Crystal  Symmetry  Case  Theory  Remark  Result  expt.
tetragonal Rb2CrF5  #123  biaxially strained by +1.5% in the (001) plane  PET-OMat-S+D3(BJ) (machine-learned potential)  -  frequency of the highest optical mode at Γ in the computed cell 594.7 cm-1; strain energy Es 1.144 meV/atom; average in-plane stress (tensile positive) 0.611 GPa  -
ScPdGaAl4  P4/mmm  -  revTPSS  -  atomic volume 16.9 Å³/atom  -
Rb2TeO4  I-42m  -  PBEsol  -  minimum optical phonon frequency ω_min at the Γ point (imaginary modes negative) 47.06 cm-1; mean electronic dielectric constant ε∞ 2.111; static refractive index n(0) averaged over directions 1.453; linear birefringence (e-ray index minus o-ray index) -0.006  -
cubic TaAlF6  #225  -  r2SCAN  -  atomic volume 23.9 Å³/atom  -
triclinic CsTaOI3Br  #1  -  r2SCAN+D3(BJ)  -  ΔHf -1.68 eV per atom  -
NiAgIn  F-43m  -  TM  -  theoretical energy band gap 0.00 eV  -
hexagonal NaGeSb  #186  -  HSEsol+SOC  -  atomic volume 27.2 Å³/atom  -
tetragonal AgCuGa2Se4  #82  under an applied pressure of 6 GPa  mTASK  -  theoretical energy band gap 1.44 eV  -
monoclinic Cu2ZnSnS2Se2  #5  -  r2SCAN  -  ΔHf -0.53 eV per atom  -
orthorhombic GaAl3P3N  #25  -  r2SCAN  -  atomic volume 17.4 Å³/atom  -
skippenite (Bi2Se2Te)  R-3m  -  LDA  -  theoretical energy band gap 0.59 eV  Bi2Se2Te (alloy, R-3m): band gap = 0.25 eV (ARPES at 10-80 K)
scheelite lanthanum niobate  -  biaxially strained by -0.8% in the (001) plane  HSE06  -  theoretical energy band gap 5.90 eV  unstrained LaNbO4 (monoclinic fergusonite, C2/c): band gap = 4.35 eV (powder, UV-vis diffuse reflectance)
tetragonal PtZn2Au  #123  -  optB86b-vdW  doubtful: it includes the strain energy of another functional's geometry  enthalpy of mixing ΔH_mix from the P4/mmm end members PtAu3 and PtZn3 -218.9 meV/atom  -
Al3B2NAs4  R3m  on the lattice of Ga3B2NAs4  r2SCAN+SOC  -  mean density of states in a window of roughly ±0.2 eV centred on EF 0.026 states/eV per atom  -
rhombohedral TiO3  #167  constrained to the IrO3 lattice  vdW-DF  doubtful: a missing or small moment may come from starting with too little spin, or none  magnetic moment per atom 0.00 μ_B/atom  -
tetragonal WCuIrRh  #119  -  PET-OMat-S (machine-learned potential)  -  ΔHf -0.17 eV per atom  -